InN, film with its surfaces parallel to the (110) planes, around 8 angstroms thick, outermost indium swapped out for scandium by DFT-PBEsol => average nearest-neighbour interatomic distance 2.187 angstrom, vertical distance between the top and bottom atoms 6.452 angstrom, distance from a substituted site to the nearest host atom in the film 2.107 angstrom
SnBiInTe4 (space group R3m), 2D sheet, layer count 1 by DFT-r2SCAN (remark: doubtful: it includes the strain energy of another functional's geometry) => formation energy per atom -0.30 eV per atom
MoNbSe4 (space group P-6m2), Cr at the Mo position, 1 out of 4 by DFT-PBE (remark: doubtful) => N(E) within ~0.4 eV of E_F 0.409 states/eV per atom
ε-Ti2N (space group P42/mnm), neutral Ti vacancy, 24-atom cell, N-rich by optB88-vdW (remark: doubtful: it includes the strain energy of another functional's geometry) => energy of formation 1.51 eV
galena (PbS) (space group Fm-3m), (001) surface, 9.0 Å film by DFT-PBE => average nearest-neighbour interatomic distance 2.897 angstrom, slab thickness between the outermost nuclei 5.828 angstrom, minimum atomic pair distance r_min 2.880 angstrom
α-GeSe (space group Pnma) by optB88-vdW => volume 25.4 Å^3/atom; vs observed: volume 22.57 Å³/atom (diffraction)
SrI2 (space group Fm-3m), neutral Sr vacancy, 24-atom cell, Sr-rich by PET-MAD-S 1.6 (machine-learned potential) => energy of formation 6.99 eV
TaNb3Ru4, (010) film, about 12 Å thick (on the ordered crystal's own axes), with W for the outermost Nb by DFT-PBEsol => calculated band gap E_g 0.00 eV
Ti2HfCN2 (space group Imm2), Zr at the Ti position (site 2 of 2), 1 out of 10 by r2SCAN+rVV10 (remark: doubtful: it includes the strain energy of another functional's geometry) => energy of substitution 0.13 eV
Tl2VCS (space group P-6m2) by DFT (LDA) => N(E) within ~0.2 eV of E_F 0.607 states/eV per atom, spin polarization near E_F 58.46 %, highest spin magnetic moment among all atomic sites 0.932 Bohr magnetons
InS (space group C2/m), 2D sheet, layer count 1 by PET-OMat-S+D3(BJ) (machine-learned potential) => cleaving energy 0.49 J m⁻²
InGa5Al2P6Sb2 (space group Fmm2) by DFT (LDA) (remark: doubtful: it includes the strain energy of another functional's geometry) => energy of mixing ΔE_mix (reference states: Ga3AlP3Sb and In3AlP3Sb, both in space group Pmm2) -0.091 meV atom⁻¹
Cd2SnSSe2 (space group P3m1), Ga at the Cd position (next to 6 Se), Ga doping level: 12.5% by DFT-r2SCAN => N(E) within ~0.4 eV of E_F 0.135 states/eV per atom
MgCdHg2Br8, 2D sheet by HSE06@PBE => calculated band gap E_g 3.21 eV
CoNiAl2(010) surface (space group Pmc21), 14.8 Å thick by DFT-r2SCAN (remark: doubtful: it includes the strain energy of another functional's geometry) => surface energy γ 2.14 J m⁻²
Ti2AlN (space group Cmcm), neutral Al vacancy, under -0.5% of biaxial strain in the (10-10) plane (on the ordered crystal's own axes), 32-atom cell, from the pure elements by PET-OMAD-S (machine-learned potential) => energy of formation 2.77 eV